Computed values

Task: estimate the DFT-PBEsol result for tetragonal LaNiBN (space group P4/nmm).
Answer: volume 12.6 Å³ per atom
Experimentally, LaNiBN (P4/nmm) has a volume of 13.29 Å³/atom (diffraction).

Task: estimate the PBE+D3(BJ) result for hexagonal As2Si3O9 (space group P63/m).
Answer: volume 13.5 Å³ per atom

Task: estimate the MACE-MPA-0 (machine-learned potential) result for trigonal Ru2RhAl3 (space group P-3m1).
Answer: volume 13.6 Å³ per atom

Q: What does PET-OMAD-S (machine-learned potential) give for 4H-Ge?
A: The volume is 22.8 Å³ per atom.
When Ge (Fd-3m) is measured, the volume is 22.63 Å³/atom (298 K, diffraction).

Task: estimate the PET-OMat-S (machine-learned potential) result for tetragonal CeCuSb2 (space group P4/nmm).
Answer: volume 23.7 Å³ per atom

Task: estimate the PET-OMAD-S (machine-learned potential) result for HfZr2CN2 (space group Imm2).
Answer: volume 12.0 Å³ per atom

Task: estimate the PET-MAD-S 1.6 (machine-learned potential) result for orthorhombic PdSe2 (space group Pbca).
Answer: volume 20.5 Å³ per atom
Measurements on it find a volume of 21.20 Å³/atom (diffraction).

Task: estimate the DFT-PBEsol result for tetragonal LiFeP (space group P4/nmm).
Answer: volume 13.1 Å³ per atom

Q: What does PET-MAD-S 1.6 (machine-learned potential) give for cubic ordered SnSe0.75S0.25 (space group Pm-3m)?
A: The volume is 26.8 Å³ per atom.

Task: estimate the PET-OMat-S (machine-learned potential) result for C38-type MnAlGe.
Answer: volume 14.9 Å³ per atom
In the lab, MnAlGe (P4/nmm) shows a volume of 15.15 Å³/atom (diffraction).

Task: estimate the DFT-PBE result for orthorhombic NiSn4 (space group Ccce).
Answer: volume 23.6 Å³ per atom

Task: estimate the PET-OMat-S (machine-learned potential) result for tetragonal Ta2NbC2Si (space group I4mm).
Answer: volume 14.2 Å³ per atom

Q: What does PET-OMAD-S (machine-learned potential) give for TlInS2-III?
A: The volume is 23.3 Å³ per atom.
In the lab, it shows a volume of 23.43 Å³/atom (diffraction).

Q: What does MACE-MPA-0 (machine-learned potential) give for monoclinic SnGeSi2O8 (space group C2)?
A: The volume is 16.8 Å³ per atom.

Q: What does MACE-MPA-0+D3(BJ) (machine-learned potential) give for monoclinic GeSi2O6 (space group C2)?
A: The volume is 13.0 Å³ per atom.

Q: What does DFT-PBE give for wolframite-type ScTaO4?
A: The volume is 11.9 Å³ per atom.